First-principles data

At the PBE level, HfO4Zr [P-4m2, tetragonal] (+1.6% biaxial strain in (001), no Poisson relaxation) (remark: without LO-TO splitting) shows a maximum zone-center phonon frequency (no LO-TO splitting) of 609 1/cm.
According to PET-OMat-S (machine-learned potential), TaP [P-6m2] (-1.5% biaxial strain in the (11-20) plane) has a volume of 15.7 Å³ per atom.
According to PBE+U, Cu2CoF5 [C2/c] has a volume of 12.3 Å³ per atom.
According to HSE06, hexagonal WSi2 [P6222] has a calculated lowest direct band-gap energy E_dir of 1.201 eV.
According to PBE, Ge6Rh4V3 [I4/mmm, tetragonal] has a magnetization M of 0.11 μ_B/atom.
According to r2SCAN, Pb2ZrTiO6 [P4/mmm] has a calculated energy band gap of 2.00 eV.
According to PBEsol, LaO6Sc2Y [P3m1, trigonal] has a volume of 12.7 Å³ per atom.
According to LAK, HfIrSi4Ti2 [Pm, monoclinic] (remark: doubtful: it includes the strain energy of another functional's geometry) has a formation enthalpy of -0.57 eV/atom.
According to SevenNet-0 (machine-learned potential), C2Hf2OTi [I4/mmm, tetragonal] has an elastic constant C44 of 97.65 GPa, a Voigt-Reuss-Hill Poisson ratio ν_VRH of 0.275, a longitudinal sound speed in the polycrystalline material of 6.112 km s⁻¹, a polycrystalline shear wave velocity of 3.408 km s⁻¹ and a θD^el of 499.1 K.
At the HSE06@PBE level, double perovskite Cl6Cs2NaY shows a calculated energy band gap of 6.74 eV.
According to PBE, Cd4HgS2Te3 [Cm, monoclinic] has a formation enthalpy of -0.42 eV/atom.
According to PBEsol, GaIn4N5 [R3m, rhombohedral] has a volume of 14.7 Å³ per atom.
At the r2SCAN level, Mn2HgSi [Pmmm] (on the lattice of Mn2HgGe) shows a calculated energy band gap of 0.00 eV.
At the PBE level, Al4AsPSb2 [P-42m, tetragonal] shows a calculated lowest direct band-gap energy E_dir of 0.648 eV.
According to PBEsol, GeO8Si2Zr [I-4m2, tetragonal] (at the lattice parameters of HfZrSi2O8) has a mean NN distance of 1.728 angstrom and a mean bond length between the Ge site and its 8 nearest neighbours of 2.150 angstrom.
According to PBE, Cr4CuS8V [F-43m, cubic] ((001)-plane biaxial strain: -3%) (remark: not the ground state) has a calculated density of 4.012 g/cm3, a mean NN distance of 2.301 angstrom, a min. Cr–1NN distance of 2.346 angstrom, a largest Cr–ligand distance in the first coordination shell of 2.449 angstrom and an out-of-plane strain normal to (001) of 3.025 %.
At the PBE level, CCaN2 [R-3m, rhombohedral] shows a lowest ω_opt(Γ) (< 0 if imaginary) of 236.4 1/cm, a mean clamped-ion dielectric constant of 3.346, a n_avg (long-wavelength limit, mean over directions) of 1.829 and an optical birefringence (extraordinary minus ordinary) of 0.501.
According to MACE-MPA-0 (machine-learned potential), stannite Cu2MnS4Sn has a volume of 20.6 Å³ per atom.
According to r2SCAN, C2NbTa [P-6m2, hexagonal] has a volume of 13.1 Å³ per atom.
At the PBE+D3(BJ) level, CdHgI4 [P-4m2, tetragonal] ((001)-plane biaxial strain: -2.25%) shows an out-of-plane strain normal to (001) of 3.045 %.
At the PET-OMat-S (machine-learned potential) level, MgCd2ZnS4 [P3m1] (+2% uniaxial strain along [1-100]) shows a volume of 24.0 Å³ per atom.
At the PBEsol level, Ti3Pd3GeSi2 [P-62m] (-2.4% biaxial strain in the (0001) plane) shows a near-Fermi-level density of states (DOS, window half-width ≈ 0.2 eV) of 0.579 states/eV per atom and an average of the two in-plane principal stresses (tension taken as positive) of -6.622 GPa.
According to PBEsol, AsMn [P6_3/mmc, hexagonal] (starting prototype: wurtzite) (remark: not the ground state; doubtful) has an average Fermi velocity of 3.400 10⁵ m/s.
According to optB86b-vdW, a 2D sheet of Mo2ReTe8W has an E_vac − EF of 4.24 eV.
At the SCAN level, CrOPdSe [Pm, monoclinic] (+3% [100] uniaxial strain) shows a calculated energy band gap of 0.00 eV.
Experiment gives SrMnO3 (4H hexagonal perovskite, P63/mmc) a band gap of 2.5 eV (film, UV-Vis transmission). At the HSE06 level, SrMnO3 [P63/mmc] shows a calculated energy band gap of 2.70 eV.
At the HSE06@PBE level, Ba2CaMoO6 [Fm-3m, cubic] ((001)-plane biaxial strain: +3%) shows a calculated lowest direct band-gap energy E_dir of 3.864 eV.
At the LDA level, Co8CuNbTi2 [Pmm2, orthorhombic] ((001)-plane biaxial strain: -1%) shows a calculated energy band gap of 0.00 eV.
At the LAK level, Al2BiLaO6 [P4_2/mcm, tetragonal] (remark: doubtful: it includes the strain energy of another functional's geometry) shows an energy difference ΔE with respect to the I-42m ordered configuration of 3.295 meV per atom.
According to PBE, S2TeZn3 [P3m1, trigonal] has a lowest ω_opt(Γ) (< 0 if imaginary) of 45.53 1/cm.
According to r2SCAN, a 2D sheet of Bi2S3 (at the lattice parameters of Bi2Se3) has an ionization potential of 6.75 eV.
According to LDA, Sn4S2TeSe [Pm] (+2.4% biaxial strain in the (001) plane, other dimensions held) (remark: doubtful) has an electron band mass of 0.37 m₀.